Computed values

Compound  Space group  Theory  V/N [A^3/atom]  lab value
NNd5Si3  #193  r²SCAN  24.5  -
Cu3Ge (copper germanide)  #221  r²SCAN  12.4  -
Pt5Sn2  P4/mmm  r²SCAN  17.6  -
Na2Nd2O6Pt  #5  r²SCAN  13.0  -
LuBi16Sc15O48  R3  r2SCANh  13.9  -
Ag40S32Sb7Y  #8  r2SCANh  21.4  -
KPrTe2  #166  r2SCAN+rVV10  37.4  volume 37.21 Å³/atom (diffraction)
LiGe3Te4  Amm2  r2SCAN+rVV10  25.7  -
Ba3Mn2S6  #139  r²SCAN  25.6  -
AlGa15Se32Te8  #82  HSEsol  25.7  -
Cd7ZnNHTe8  P1  r2SCAN+rVV10  30.6  -
SnSe3  Cmcm  rev-vdW-DF2  24.5  -